Computed values

## monoclinic Al1 N6 Sc4 Y1 (C2)
DFT (PBE) results
bulk elastic modulus: 191 GPa

## B2NP (P3m1), +1% uniaxial strain along [1-100], other dimensions held
GFN1-xTB (tight binding) results
remark: without LO-TO splitting
highest-frequency Γ mode without LO–TO splitting: 929 cm-1

## trigonal N3 Nb1 Ta1 V1 (P3m1), +2.4% biaxial strain parallel to (0001)
SevenNet-0 (machine-learned potential) results
strain energy Es: 24.68 meV atom⁻¹
direction-averaged in-plane stress σip (positive for tension): 14.76 GPa

## WSi2 (P6/mmm)
DFT (PBE) results
average volume per atom: 14.1 Å^3/atom
lab value: WSi2 (I4/mmm): volume = 13.48 Å³/atom (diffraction)

## monoclinic O1 Pb6 Te5 (C2/m)
DFT (PBE) results
average distance from the Te site to its 6 nearest neighbors: 3.316 Å

## SnSbBr (P3m1)
r2SCAN+rVV10 results
calculated band-gap energy: 0.00 eV

## tetragonal Bi2 Pb1 Te4 (I-4m2)
DFT (PBE) results
formation energy from the elements: -0.16 eV atom⁻¹
lab value: Bi2 Pb1 Te4 (R-3m): formation enthalpy = -150 kJ/mol

## trigonal Mo1 O9 W2 (P-3m1)
HSE06@PBE results
calculated band-gap energy: 1.82 eV

## orthorhombic ditantalum pentoxide (Cmmm)
DFT (r2SCAN) results
remark: doubtful: it includes the strain energy of another functional's geometry
ΔE relative to I4/mmm: -162.8 meV atom⁻¹

## tetragonal Ge2 Pd2 Sr1 (I4/mmm)
DFT (PBE) results
average volume per atom: 20.5 Å^3/atom

## Y2Cl3 (C2/m), +3.6% biaxial strain in the (001) plane
DFT (PBE) results
remark: doubtful
hole effective mass mh* harmonically averaged over directions: 2.657 mₑ

## monoclinic Ni1 Pd1 Pt2 Si4 (Pm), under 12 GPa pressure
DFT (LDA) results
density of electronic states g(E) within roughly 0.2 eV on either side of the Fermi level: 0.258 states/eV per atom